Simulation summary

| Crystal | Symmetry | Case | measured | Method | Remark | Result |
|---|---|---|---|---|---|---|
| orthorhombic VSe | Cmcm, #63 | (001)-plane biaxial strain: +1% | - | PBEsol | - | largest atomic spin magnetic moment 1.972 μ_B; E_strained − E_unstrained 0.884 meV per atom; average in-plane stress (tensile positive) 0.838 GPa |
| Mg2SnSiO6 | R3 | - | - | MACE-MPA-0 (machine-learned potential) | - | c44 65.48 GPa; Poisson's ratio νH in the Hill approximation 0.269; polycrystalline longitudinal sound velocity 7.566 km s⁻¹; speed of sound (shear waves, polycrystal) 4.257 km s⁻¹; θD from elastic constants 647.0 K |
| B2 AlNi | Pm-3m, #221 | (001)-plane biaxial strain: -1% | - | revPBE | - | mean density of states in a window of roughly ±0.2 eV centred on EF 0.429 states/eV per atom; mean carrier speed at the Fermi energy 7.135 10⁵ m/s |
| orthorhombic Ti2PbCaO6 | Pmm2, #25 | - | - | PBE | - | heat of formation -2.74 eV atom⁻¹ |
| tetragonal ordered CuMnAs0.5Sb0.5 | P4mm, #99 | +2.4% [001] uniaxial strain | - | PBEsol | not the ground state | net magnetic moment μ 1.15 μB per atom |
| tetragonal WCaBa2S6 | I4/m, #87 | (100)-plane biaxial strain: +3% | - | vdW-DF2 | - | calculated VBM–CBM gap 0.25 eV |
| monoclinic ordered Zr1.5Ti0.5N | Pm, #6 | (010)-plane biaxial strain: -1.2% | - | PET-MAD-S 1.6 (machine-learned potential) | - | E_strained − E_unstrained 4.734 meV per atom; average in-plane stress (tensile positive) -4.246 GPa |
| rutile SnO2 | P42/mnm | -3% uniaxial strain along [001] | unstrained SnO2 (P42/mnm): volume 11.91 Å³/atom (diffraction) | PET-OMat-S (machine-learned potential) | - | average volume per atom 12.5 Å3/atom |
| tetragonal Ge3HfTi2O9 | P4mm, #99 | - | - | PBE | doubtful | cell length c 13.88 Å |
| ordered W0.5Mo0.5O3 | - | 2D sheet | - | WC | - | effective mass of electrons 0.54 mₑ |
| orthorhombic Sn2CdY | Amm2, #38 | - | - | LAK | - | mean density of states in a window of roughly ±0.2 eV centred on EF 0.535 states/eV per atom; mean carrier speed at the Fermi energy 5.362 10⁵ m/s |
| ScLuO3 | P3m1 | - | - | PBE | doubtful; without LO-TO splitting | maximum zone-center phonon frequency (no LO-TO splitting) 536 1/cm |